Formula  Space group  Case  Theory  Remark  Result  expt.
CsBa2AsBr2  P-6m2  -  r²SCAN  -  volume 41.4 Å³/atom  -
InSb (indium antimonide)  -  -  HSE  -  calculated band gap 0.18 eV  band gap 0.17 eV (sphalerite, 300 K, direct)
V4N  Pm-3m  -  SevenNet-0 (machine-learned potential)  -  formation energy -0.63 eV/atom  -
SnSi5  P3m1  -  GFN1-xTB (tight binding)  -  lowest optical phonon at the zone centre (negative if imaginary) 51.67 cm⁻¹  -
K2AuAs  Cmcm  +2% (001) biaxial strain, out-of-plane dimension fixed  GGA-PBEsol  -  mean electron effective mass 0.28 m_e  -
Mg4Se3Te  P3m1  -  WC  doubtful: it includes the strain energy of another functional's geometry  formation energy -1.14 eV/atom  -
Pb4S2SeTe  Pm  +1.5% equibiaxial strain in (100)  LDA  -  energy relative to the unstrained cell 2.720 meV/atom; mean in-plane stress, positive in tension 1.030 GPa  -
Cd3MgSe3Te  P3m1  -  PET-OMAD-S (machine-learned potential)  -  bulk modulus 46 GPa  -
LaAgTa2O7  I-4m2  under uniaxial strain of -2% in the [110] direction  GGA-PBEsol  -  lattice constant a 3.853 Å; lattice constant c 21.38 Å; density 7.544 g/cm³; mean distance to the nearest neighbour 2.029 Å; shortest distance from Ag to its first shell of neighbours 2.313 Å; longest distance from Ag to its first shell of neighbours 2.313 Å  -
Rb2SnF6 (rubidium hexafluorostannate)  P-3  [0001], [1-100] shear strain component = +3.6%  GGA-PBE  -  mean distance to the nearest neighbour 2.222 Å; shortest distance from Rb to its first shell of neighbours 2.965 Å; longest distance from Rb to its first shell of neighbours 3.274 Å  -
juangodoyite (Na2CuC2O6)  -  -  GGA-PBE  -  net magnetic moment 0.09 μB/atom  -
WMoO6  P4mm  pressurized to 6 GPa  GGA-PBE  without LO-TO splitting  highest zone-center phonon frequency 1025 cm-1  -
TlNaBa2I6  P4/mmm  -  GGA-PBE  -  calculated smallest direct gap 2.631 eV  -
alpha-tin  Fd-3m  -  LDA  -  shear modulus (Hill average) 23.54 GPa; Young's modulus (Hill average) 60.22 GPa; elastic constant C11 67.20 GPa; elastic constant C12 34.63 GPa; elastic constant C44 30.13 GPa; Poisson's ratio (Hill average) 0.279  C11 69 GPa (inelastic neutron scattering), C12 29 GPa (diamond), C44 36 GPa (gray tin (α), single crystal); Sn (I41/amd): Poisson's ratio 0.34 (polycrystal, rolled); Sn (β, I41/amd): Young's modulus 54 GPa; Sn (β-Sn (white), I41/amd): shear modulus 19.9 GPa
Hf3Ti4N7  R-3m  pressurized to 8 GPa  GGA-PBE  -  density of states within about 0.4 eV of the Fermi level 0.369 states/eV per atom  -
WAl  Cmmm  -  r²SCAN+rVV10  -  density of states within about 0.2 eV of the Fermi level 0.426 states/eV per atom; mean Fermi velocity 7.658 10⁵ m/s  -
CeMo2CSi2  P4/mmm  +1% equibiaxial strain in (110)  GGA-PBEsol  -  strain normal to the (110) plane -0.828 %  -
VFe2Al  Fm-3m  -4.5% uniaxial strain along [001], other dimensions held  r²SCAN  doubtful: so small a gap may close between the k-points  calculated band gap 0.08 eV  -
L10 CoPd  -  -  GGA-PBEsol  -  lattice constant a 2.629 Å; lattice constant c 3.688 Å; density 10.77 g/cm³; mean distance to the nearest neighbour 2.618 Å; shortest distance from Pd to its first shell of neighbours 2.618 Å; longest distance from Pd to its first shell of neighbours 2.629 Å  -
BeCo3O4  I-42m  -  GGA-PBEsol  not the ground state; doubtful  density of states within about 0.2 eV of the Fermi level 0.780 states/eV per atom; spin polarisation near the Fermi level -6.46 %; largest spin moment on one atom 2.076 μB  -
ZnCuRh4O8  F-43m  -  GGA-PBE  -  volume 11.4 Å³/atom  -
Zr2GeSiO8  I-4  -1.6% uniaxial strain along [100]  GGA-PBE  -  volume 10.4 Å³/atom  -
Sc2CrFeO6  R3  -  PET-OMat-S (machine-learned potential)  -  lowest optical phonon at the zone centre (negative if imaginary) 185.2 cm⁻¹  -
In4SbAs2P  P-42m  -  mBJ  -  calculated smallest direct gap 0.464 eV  -